How well do first-principles methods describe CeIr3B2 (P6/mmm)?

Volume. Calculations give 13.75 Å³/atom with PBE, 13.38 Å³/atom with PBEsol, 13.67 Å³/atom with MACE-MPA-0 (machine-learned potential) and 13.59 Å³/atom with r2SCAN. Measurements give 13.48 Å³/atom (diffraction).

Lattice constant c. Calculations give 3.115 Å with PBEsol. Measurements give 3.066 Å (diffraction).

Lattice constant a. Calculations give 5.456 Å with PBEsol. Measurements give 5.52 Å (diffraction).